| Formula | Symmetry | Case | Method | Theoretical band gap [eV] | experimental value |
|---|---|---|---|---|---|
| Ca₂NF | P-3m1 | - | LDA (VWN) | 1.44 | - |
| MgZnO₂ | C2/m | +1% uniaxial strain along [001] | revPBE | 2.38 | Mg0.5Zn0.5O (alloy): band gap = 4.5 eV (film, metastable solid solution) |
| BiTlS₃ | R3c | at 0.5 GPa | PBE0 | 1.75 | - |
| Pb2Zn2SeTe3 | R3m | - | DFT-PBE | 0.78 | - |
| AsTaO₄ | Cmmm | on the lattice of SbTaO4 | DFT (r2SCAN) | 1.64 | - |
| Fe₂Co₂PdNi₃ | Pmm2 | +2% biaxial strain in the (001) plane | DFT-PBEsol | 0.00 | - |
| CdZrCSe | P3m1 | -2% uniaxial strain along [0001] | DFT (LDA) | 0.88 | - |
| MnFe₇B₄ | Cmm2 | - | DFT-PBE | 0.00 | - |
| CdZn₃Se₄ | P-43m | - | PBE+D3 | 1.04 | CdZn3Se4 (alloy, F-43m): band gap = 2.46 eV (film, 15 K, photoluminescence) |
| Ga₂PC₂ | I4/mmm | on the lattice of Ga2BC2 | DFT-PBE | 0.00 | - |
| MgCdPb2O4 | I4mm | - | rVV10 | 0.23 | - |
| BiSb₃Se₃Te₃ | Cm | - | HSE03 | 0.26 | - |
| SrPbCuO₃ | Imm2 | - | DFT-PBEsol | 0.00 | - |
| LiAuS₂ | C2/c | - | DFT-PBE | 0.35 | - |
| monoclinic Li₂MnO₃ | - | - | HSE03 | 3.92 | optical gap = 2.03 eV (roughly, at an unstated temperature, from the optical absorption edge) |
| CsTiICl2 | P4/mmm | -2.25% uniaxial strain along [100] | DFT (r2SCAN) | 0.00 | - |
| Sr₂TaSnO₆ | C2/m | - | r2SCAN+rVV10 | 0.00 | - |
| TaHfC₂ | C2/m | - | DFT-PBE | 0.00 | - |
| WO2 | R3m | - | GW (G₀W₀@PBE) | 1.74 | - |
| RuIrCo | P3m1 | +2% uniaxial strain along [11-20], other dimensions held | AM05 | 0.00 | - |
| MgZnSi2O6 | R3 | -1.2% uniaxial strain along [11-20] | hybrid DFT (HSE06) | 6.71 | - |
| rock-salt SrSe | - | - | WC | 2.35 | band gap = 3.81 eV (NaCl type, single crystal, 2 K, indirect, X conduction band to Γ valence band) |
| Sr₂BiTaO₆ | I4/m | - | DFT-PBE | 2.76 | - |
| TaRuCoAl | P4mm | - | WC | 0.00 | - |
| HfSi₂O₆ | C222 | +4.5% shear strain between [001] and [100] | HSE06@PBE | 6.60 | - |
| SrSbP | P4/nmm | +2.4% biaxial strain in the (001) plane | DFT-PBEsol | 0.00 | - |
| In₄Se₃S | P3m1 | +6.75% shear strain between [11-20] and [0001] | DFT (LDA) | 0.25 | - |
| Cu₂Sb₂Se₅ | P-3m1 | - | DFT (LDA) | 0.00 | - |
| HfWSi4 | C2/m | - | WC | 0.00 | - |
| V₂O₅ | Cm | - | DFT-PBE | 1.43 | V2O5 (orthorhombic, Pmmn): optical gap = 2.2 eV (single crystal, optical absorption edge) |
| SnSiGe₂ | P2 | - | DFT-PBEsol | 0.00 | - |
| wurtzite GaN | - | +2% uniaxial strain along [1-100] | GW (G₀W₀@PBEsol) | 2.95 | unstrained GaN (wurtzite, P63mc): band gap = 3.4 eV (at Γ) |